{"compound": "(111)-oriented tetragonal ZrFeCo4Al2 surface", "space_group": "P4/mmm, No. 123", "method": "r²SCAN", "work function φ [eV]": 4.15}
{"compound": "(31-1)-oriented monoclinic FeBrCl2 surface", "space_group": "C2/c, No. 15", "method": "r²SCAN+U+rVV10", "remark": "perhaps lowered by a distortion", "γ_surf [J/m2]": 0.14}
{"compound": "monoclinic SrNiC", "space_group": "Cm, No. 8", "method": "r²SCAN", "remark": "the magnetic order is undecided", "maximum on-site magnetic moment [Bohr magnetons]": 0.17, "saturation magnetic polarisation J_s [T]": 0.00, "modulus of the electron spin polarization P(E_F) [%]": 0.00, "lowest energy among non-FM spin configurations, referenced to FM [meV per magnetic atom]": -1}
{"compound": "monoclinic ZnSn2SiO5", "space_group": "P21/c, No. 14", "method": "r²SCAN+rVV10", "volume [A^3/atom]": 15.4}
{"compound": "monoclinic Gd2IrO5", "space_group": "P21/c, No. 14", "method": "r²SCAN+rVV10", "volume [A^3/atom]": 11.9}
{"compound": "orthorhombic Nb2SeS2", "space_group": "C2221, No. 20", "method": "optB88-vdW", "net spin moment [μB per atom]": 0.00}
{"compound": "CaCd7Al4As4S8", "space_group": "R3m", "method": "HSE", "calculated bandgap [eV]": 2.06}
{"compound": "tetragonal RbCl4F5", "space_group": "I4/m, No. 87", "method": "r²SCAN", "compression modulus [GPa]": 7}
{"compound": "La2CeTh4O13", "space_group": "P1", "method": "HSE", "calculated bandgap [eV]": 3.93}
{"compound": "monoclinic RuO(PO4)", "space_group": "C2/c, No. 15", "method": "r²SCAN", "net spin moment [μB per atom]": 0.00}
{"compound": "delta-tungsten mononitride", "space_group": "P-6m2, No. 187", "method": "r²SCAN", "crystal density [g cm⁻³]": 16.13, "atomisation energy per atom [eV/atom]": 6.53, "DOS at E_F [per eV per atom]": 0.492, "lab value": "density 15940 kg/m³, or 15.94 g/cm³ (hexagonal)"}
{"compound": "perovskite barium zirconium trisulfide", "space_group": "Pnma, No. 62", "method": "G0W0 with spin-orbit coupling", "calculated bandgap [eV]": 2.02, "lab value": "band gap 1.96 eV (orthorhombic perovskite, single crystal, 80 K, photoluminescence)"}
{"compound": "orthorhombic YRhZnSi", "space_group": "Pnnm, No. 58", "method": "r²SCAN", "volume [A^3/atom]": 17.6}
{"compound": "monoclinic TbInZrS5", "space_group": "P21/c, No. 14", "method": "r²SCAN+rVV10", "formation energy from the elements [eV/atom]": -1.66}
{"compound": "monoclinic Ir4B", "space_group": "P21/m, No. 11", "method": "r²SCAN", "crystal density [g cm⁻³]": 19.75, "energy relative to competing phases [meV atom⁻¹]": 6, "atomisation energy per atom [eV/atom]": 7.05, "DOS at E_F [per eV per atom]": 0.60}
{"compound": "tetragonal Pd5CuTe", "space_group": "P4/mmm, No. 123", "method": "r²SCAN", "net spin moment [μB per atom]": 0.00}
{"compound": "monoclinic CsGa3Te8Cl12", "space_group": "Pm, No. 6", "method": "HSE", "calculated bandgap [eV]": 1.23}
{"compound": "hexagonal RaAgSb", "space_group": "P63/mmc, No. 194", "method": "r²SCAN+rVV10", "crystal density [g cm⁻³]": 7.61, "energy relative to competing phases [meV atom⁻¹]": -100, "atomisation energy per atom [eV/atom]": 3.38}
{"compound": "orthorhombic In6B", "space_group": "Pmmn, No. 59", "method": "r²SCAN", "volume [A^3/atom]": 23.8}
{"compound": "monoclinic Sc3AsO6", "space_group": "P21/c, No. 14", "method": "r²SCAN+rVV10", "formation energy from the elements [eV/atom]": -3.15}
{"compound": "(21-30)-oriented hexagonal Cr6SbSe5 surface", "space_group": "P-62m, No. 189", "method": "r²SCAN+rVV10", "γ_surf [J/m2]": 0.84}
{"compound": "monoclinic SrLa2ZnO5", "space_group": "P21/c, No. 14", "method": "r²SCAN", "crystal density [g cm⁻³]": 6.23, "energy relative to competing phases [meV atom⁻¹]": 30, "atomisation energy per atom [eV/atom]": 5.86}
{"compound": "rock-salt CoO", "space_group": "Fm-3m", "system": "start: r²SCAN", "method": "spin-polarised G₀W₀@r²SCAN (with r²SCAN+U's spin-orbit coupling added)", "fundamental gap from one-shot GW on top of r2SCAN with SOC included [eV]": 2.01, "energy separation between spin-up and spin-down conduction band minima from single-shot GW on r2SCAN with SOC [eV]": 0.00, "r2SCAN+G0W0+SOC separation between the conduction band edge and the lowest unoccupied d state [eV]": 0.00}
{"compound": "orthorhombic CuRu2O6", "space_group": "Immm, No. 71", "method": "r²SCAN+U", "formation energy from the elements [eV/atom]": -1.04}